crystal  space group  case  method  remark  result  experiment
tetragonal tantalum tungsten titanium carbide (Ta₂WTiC₄)  I4̄m2  (100) surface, 6.6 Å thin film  DFT (r2SCAN)  -  work function 3.56 eV  -
hexagonal AsNa₃Sb₂Sr₃  P6̄2m  -  DFT (PBEsol)  -  mean electron mass 0.12 electron masses  -
triclinic KHSeO₃ (potassium hydrogen selenite)  P1̄  (110) surface, 10.0 Å thin film  HISS  -  theoretical band gap 6.34 eV  -
monoclinic SSb₆Se₃Te₅  Cm  -  HSE06+D3  -  volume 30.0 Å³ per atom  -
trigonal lithium rhodium selenide (LiRhSe₂)  P3̄m1  -  PET-MAD-S 1.6 (machine-learned potential)  -  elastic constant C44 30.01 GPa; Poisson's ratio (Hill average) 0.270; longitudinal speed of sound in a polycrystal 4.203 km/s; transverse speed of sound in a polycrystal 2.358 km/s; elastic Debye temperature 299.0 K  -
orthorhombic Pd-Ag compound Pd₃Ag₄ (100)  Immm  7.0 Å thin film  DFT (r2SCAN)  -  mean distance to the nearest neighbour 2.762 Å; distance between the film's outermost nuclei 5.658 Å; shortest distance between two atoms 2.688 Å  -
D023 MgAg3  I4/mmm  (100) surface, 4.1 Å film  hybrid DFT (HSE06)  -  theoretical band gap 0.00 eV  -
orthorhombic Zr-Ni-In compound Zr₂Ni₂In  Cmmm  -  hybrid DFT (HSE06)  -  theoretical band gap 0.00 eV  -
orthorhombic indium gallium aluminum arsenide (In₅GaAl₂As₈)  Amm2  -  hybrid DFT (HSE06)  -  mean distance from Ga to its 4 nearest neighbours 2.509 Å  -
Ti6InBi  Pm-3  neutral Bi-on-Ti antisite, 32-atom cell  DFT (r2SCAN)  -  density of states within about 0.4 eV of the Fermi level 1.248 states/eV per atom  -
rhombohedral lithium niobium selenide (LiNbSe₃)  R3̄  -  DFT (r2SCAN)  -  hole mass (harmonic mean over directions) 0.436 m_e  -
tetragonal Au-Ag-Sn compound AuAg₂Sn₂  I4mm  -  DFT-LDA  -  density of states within about 0.4 eV of the Fermi level 0.365 states/eV per atom  -
rhombohedral BiSb₂Te₄  R3̄m  -  r2SCAN+D3(BJ)  doubtful  density of states within about 0.2 eV of the Fermi level 0.475 states/eV per atom  -
cubic PoRa  Fm3̄m  -  PET-MAD-S 1.6 (machine-learned potential)  without LO-TO splitting  top optical phonon 62 cm⁻¹  -
infinite-layer CaCuO₂  -  -  r2SCAN+SOC  -  density of states within about 0.4 eV of the Fermi level 0.176 states/eV per atom  -
monoclinic GeSe₃Sn  P2₁/c  -  rev-vdW-DF2  -  volume 27.4 Å³ per atom  -
SnS  P4/nmm  (100) surface, 10.4 Å film  hybrid DFT (HSE06)  -  theoretical band gap 0.80 eV  bulk SnS (Pnma): band gap = 1.1 eV
Pt3Ag2  I4/mmm  (110) surface, 5.9 Å film  HISS  -  density of states within about 0.2 eV of the Fermi level 0.510 states/eV per atom  -
tetragonal Ag-Cu-Sn compound Ag₂CuSn  P4/mmm  neutral Cu_Sn defect, 32-atom simulation cell  HISS  -  density of states within about 0.4 eV of the Fermi level 0.219 states/eV per atom  -
rhombohedral Ca-Pt compound Ca₄Pt₃ (101̄1)  R3̄m  4.1 Å thin film  DFT (PBEsol)  -  surface energy 0.80 J/m²  -
YSc3In4N8  R3m  O substituting for N (site 2 of 8), 12.5% O  rev-vdW-DF2  -  theoretical gap between filled and empty levels 0.000 eV  -
tetragonal HI₂K  I4/mcm  -  hybrid DFT (HSE06)  -  elastic constant C44 3.13 GPa; Poisson's ratio (Hill average) 0.278; longitudinal speed of sound in a polycrystal 2.144 km/s; transverse speed of sound in a polycrystal 1.190 km/s; elastic Debye temperature 119.3 K  -
tetragonal rhodium tungsten oxide (Rh₂WO₆)  P4₂/mnm  (001) surface, 9.0 Å thin film  DFT (r2SCAN)  -  mean distance to the nearest neighbour 1.912 Å; distance between the film's outermost nuclei 7.368 Å; shortest distance between two atoms 1.807 Å  -
α-sodium antimony disulfide  -  -  DFT-LDA  -  theoretical band gap 0.89 eV  band gap = 1.73 eV (monoclinic, powder, 300 K, UV-Vis diffuse reflectance)